Simulation summary

r2SCAN+rVV10 predicts that Ba3SrNb2O9 (P-3m1) (+2.4% uniaxial strain along [11-20]) has an atomic volume of 15.8 A^3/atom. Experiment gives unstrained Ba3SrNb2O9 (P63/mmc) a volume of 16.33 Å³/atom (diffraction).